DFT results

Compound & Symmetry & Theory & Remark & Result & experiment \\
\hline
CoPt$_{2}$Cu & No. 123 & SevenNet-0 (machine-learned potential) & - & G$_{VRH}$ 52.01 GPa; Young's modulus E in the Hill approximation 142.0 GPa; C11 274.5 GPa; C12 122.1 GPa; C13 143.0 GPa; C33 223.7 GPa & - \\
Hf4AlC3 & P63/mmc & PET-OMAD-S (machine-learned potential) & - & G$_{VRH}$ 111.1 GPa; Young's modulus E in the Hill approximation 270.5 GPa; C11 320.2 GPa; C12 91.25 GPa; C13 88.14 GPa; C33 266.4 GPa & - \\
Na$_{2}$MgSnSSe$_{3}$ & No. 8 & PET-OMAD-S (machine-learned potential) & - & G$_{VRH}$ 5.74 GPa; Young's modulus E in the Hill approximation 16.18 GPa; ν (Hill average) 0.408; longitudinal sound speed in the polycrystalline material 3.343 km/s; transverse acoustic velocity v$_{T}$ in polycrystalline form 1.315 km/s; Debye temperature from elastic constants 145.1 K & - \\
AgInSe$_{2}$ & No. 40 & MACE-MPA-0 (machine-learned potential) & - & G$_{VRH}$ 9.66 GPa; Young's modulus E in the Hill approximation 26.86 GPa; ν (Hill average) 0.390; longitudinal sound speed in the polycrystalline material 3.142 km/s; transverse acoustic velocity v$_{T}$ in polycrystalline form 1.335 km/s; Debye temperature from elastic constants 146.0 K & AgInSe2 (chalcopyrite, I-42d): Debye temperature = 138 K (single crystal); AgInSe2 (tetragonal chalcopyrite, I-42d): longitudinal speed of sound = 3.296 km/s (ceramic, ultrasonic resonance interference), transverse speed of sound = 1.515 km/s (ceramic, ultrasonic resonance interference) \\
BaScTe$_{2}$F & No. 123 & r2SCAN & - & G$_{VRH}$ 32.80 GPa; Young's modulus E in the Hill approximation 81.75 GPa; C11 105.8 GPa; C12 31.34 GPa; C13 20.07 GPa & - \\
CoNiCu & No. 156 & EAM (force field) & - & G$_{VRH}$ 70.31 GPa; Young's modulus E in the Hill approximation 183.2 GPa; energy relative to the P4/nmm phase 5.21 meV/atom; ν (Hill average) 0.302; longitudinal sound speed in the polycrystalline material 5.280 km/s; transverse acoustic velocity v$_{T}$ in polycrystalline form 2.810 km/s & - \\
Sr$_{3}$MoSe$_{6}$ & No. 14 & PET-MAD-S 1.6 (machine-learned potential) & - & G$_{VRH}$ 15.35 GPa; Young's modulus E in the Hill approximation 40.91 GPa; ν (Hill average) 0.333; longitudinal sound speed in the polycrystalline material 3.542 km/s; transverse acoustic velocity v$_{T}$ in polycrystalline form 1.772 km/s; Debye temperature from elastic constants 194.2 K & - \\
Mg$_{4}$P$_{2}$BrCl & No. 82 & MACE-MPA-0 (machine-learned potential) & - & G$_{VRH}$ 6.72 GPa; Young's modulus E in the Hill approximation 18.67 GPa; C11 29.47 GPa; C12 27.51 GPa; C13 24.54 GPa; C33 45.05 GPa & - \\
CeZnPb & No. 194 & SevenNet-l3i5 (machine-learned potential) & - & G$_{VRH}$ 13.25 GPa; Young's modulus E in the Hill approximation 36.26 GPa; C11 92.50 GPa; C12 67.23 GPa; C13 47.49 GPa; C33 36.68 GPa & - \\
LaScH$_{2}$ClI$_{3}$ & No. 156 & MACE-MPA-0+D3(BJ) (machine-learned potential) & - & G$_{VRH}$ 17.86 GPa; Young's modulus E in the Hill approximation 44.26 GPa; C11 68.55 GPa; C12 26.89 GPa; C13 6.69 GPa; C33 47.18 GPa & - \\
Cs$_{2}$UO$_{2}$Br$_{4}$ & No. 12 & r2SCAN & - & G$_{VRH}$ 4.93 GPa; Young's modulus E in the Hill approximation 13.10 GPa; ν (Hill average) 0.328; longitudinal sound speed in the polycrystalline material 2.028 km/s; transverse acoustic velocity v$_{T}$ in polycrystalline form 1.025 km/s & - \\
CaCl$_{2}$ & No. 62 & CHGNet 0.3.0+D3(BJ) (machine-learned potential) & doubtful: it relaxed to a cell whose proportions differ from the given one's by over 8% & G$_{VRH}$ 4.31 GPa; Young's modulus E in the Hill approximation 12.06 GPa; ν (Hill average) 0.399; longitudinal sound speed in the polycrystalline material 3.425 km/s; transverse acoustic velocity v$_{T}$ in polycrystalline form 1.404 km/s; Debye temperature from elastic constants 155.7 K & - \\